First-principles data

Calculations on B2Al2N3P (#6) with MACE-MPA-0 (machine-learned potential) yield a K_0 of 156 GPa. Calculations on CdZnSSe (P3m1) (on the lattice of MgZnSSe) with HSE06@PBE yield a computed minimum direct band gap of 1.976 eV. Experiment gives Cd0.5Zn0.5S0.5Se0.5 (wurtzite, P63mc) a band gap of 2.45 eV (film, 300 K, optical transmission).